First-principles data

BaCaRuGaO₆ (F4̄3m, #216) was studied in HSE06 (remark: not the ground state), where its magnetic moment per atom equals 0.30 μ_B/atom.
Ru₃Co₅ (Pmm2, #25) was studied in r2SCAN, where its magnetic moment per atom equals 0.95 μ_B/atom.
Fe₇Ni₂ (P3̄1m, #162) was studied in PBEsol (remark: doubtful: the cell isn't fully relaxed), where its magnetic moment per atom equals 0.54 μ_B/atom.
Within r2SCAN, Zr₂Mo₂CrC₅ (R3m, #160) (+2% [0001] uniaxial strain, lateral dimensions fixed) is found to have a magnetic moment per atom of 0.21 μ_B/atom.
Within PBEsol, Y₆Fe₄AgAu (I4/mmm, #139) is found to have a magnetic moment per atom of 0.38 μ_B/atom.
Within GAM, Ti₅Al₃ (I4/mcm, #140) (using the Zr₅Al₃ cell parameters) is found to have a magnetic moment per atom of 0.30 μ_B/atom.
Within PBEsol, Ag₄Co (Ibam, #72) ([100] axis strained uniaxially by +1.5%) is found to have a magnetic moment per atom of 0.32 μ_B/atom.
TiV₂MoO₆ (R3, #146) was studied in vdW-DF2 (remark: doubtful), where its magnetic moment per atom equals 0.21 μ_B/atom.
Within r²SCAN+rVV10, Sn₂MnTe₄ (R3̄m, #166) is found to have a magnetic moment per atom of 0.55 μ_B/atom.
Within TPSS, LiCrSe₂ (P3̄m1, #164) is found to have a magnetic moment per atom of 0.75 μ_B/atom.
Within r2SCAN, ordered AmOBr₀.₅Cl₀.₅ (P4mm, #99) (+3% (100) biaxial strain, out-of-plane dimension fixed) is found to have a magnetic moment per atom of 2.00 μ_B/atom.
NbCu₇ (Fm3̄m, #225) was studied in HISS, where its magnetic moment per atom equals 0.33 μ_B/atom.
Rb3OsO4 (I4/mmm) was studied in SCAN+rVV10, where its magnetic moment per atom equals 0.12 μ_B/atom.
In experiments on unstrained MnCo2Ge (L21, Fm-3m), the saturation moment per atom is 1.28 μB (spontaneous magnetisation at 4.2 or 5 K). Within HSE06, MnCo₂Ge (Fm3̄m, #225) ((111) biaxial strain, ε = -2%) is found to have a magnetic moment per atom of 1.32 μ_B/atom.
Within HSEsol, Co₃N (P6₃22, #182) ((101̄0) biaxial strain, ε = +1.6%) is found to have a magnetic moment per atom of 1.00 μ_B/atom.
La₂FeAlO₆ (P4/mmm, #123) was studied in r²SCAN+SOC, where its magnetic moment per atom equals 0.50 μ_B/atom.
VSn2Pt2S10 (P-3m1) was studied in TASK, where its magnetic moment per atom equals 0.07 μ_B/atom.
Within r²SCAN-L, Fe₅Ir (Cmmm, #65) (5 GPa) is found to have a magnetic moment per atom of 2.23 μ_B/atom.
Within rMS-RPBEl, BaFe₄InO₇ (F4̄3m, #216) (remark: not the ground state) is found to have a magnetic moment per atom of 1.31 μ_B/atom.
As measured, unstrained Fe3Al (Fm-3m) has a saturation moment per atom of 1.3 μB. Fe₃Al (Fm3̄m, #225) ((111) biaxial strain, ε = -1%) was studied in SCAN+rVV10, where its magnetic moment per atom equals 1.82 μ_B/atom.
Mn₂AlB₂ MAB phase (Cmmm, #65) ((100) biaxial strain, ε = -2.4%) was studied in HISS, where its magnetic moment per atom equals 0.28 μ_B/atom.
Within BEEF-vdW, TiTaV₂O₆ (R3, #146) is found to have a magnetic moment per atom of 0.48 μ_B/atom.
Within AM05, Cr₂NbVO₈ (P2/m, #10) (using the Ti₂NbVO₈ cell parameters) is found to have a magnetic moment per atom of 0.50 μ_B/atom.
Within PBEsol, Mn₃FePt₂ (P4/mmm, #123) is found to have a magnetic moment per atom of 1.81 μ_B/atom.
Experiment gives unstrained Fe0.6Ni0.4 (alloy, Fm-3m) a saturation moment per atom of 1.82 μB. Fe₃Ni₂ (P4/mmm, #123) ([100] axis strained uniaxially by +1.6%) was studied in r2SCAN, where its magnetic moment per atom equals 1.97 μ_B/atom.
MnInAsSe (R3m, #160) was studied in PBEsol+SOC (remark: not the ground state), where its magnetic moment per atom equals 1.25 μ_B/atom.
Within revTPSS, Mo2VSe2Te4 (P3m1) (+2% biaxial strain in the (0001) plane) is found to have a magnetic moment per atom of 0.12 μ_B/atom.
MnTeS2 (R-3m) (-2% biaxial strain in the (0001) plane) was studied in LDA, where its magnetic moment per atom equals 0.47 μ_B/atom.
Within r2SCAN, V₃Re₂Al (P4/mmm, #123) is found to have a magnetic moment per atom of 0.31 μ_B/atom.
C₈H₂₀AsLiO₄ (C2/c, #15) (6 GPa) was studied in LDA+SOC, where its magnetic moment per atom equals 0.06 μ_B/atom.
ordered Mn₂FeIn₀.₅Ga₀.₅ (Pmmm, #47) (using the Mn₄Fe₂AlGa cell parameters) was studied in vdW-DF-cx, where its magnetic moment per atom equals 1.37 μ_B/atom.
Experimentally, Fe3Sn (P63/mmc) has a net moment of 1.7 μB/atom (at 2 K, by SQUID magnetometry, on a single crystal). Within TM, Fe₃Sn (P6₃/mmc, #194) ((101̄0) biaxial strain, ε = +0.5%) is found to have a magnetic moment per atom of 1.71 μ_B/atom.